Calculated properties

Compound; Symmetry; System; experiment; Functional; Cell volume per atom [Å³/atom]
Al12PtNi; P-1, #2; -; -; PET-OMat-S (machine-learned potential); 15.5
Ni3Fe; P63/mmc; -; Ni3Fe (Pm-3m): volume 11.14 Å³/atom (diffraction); r2SCAN; 10.8
MgZn2Bi2; P-3m1; -; -; r2SCAN; 25.3
cesium sodium scandium chloride (Cs2NaScCl6); P4/mmm, #123; ordered, space group P4/mmm, 33% unlike pairs; -; MACE-MPA-0 (machine-learned potential); 32.6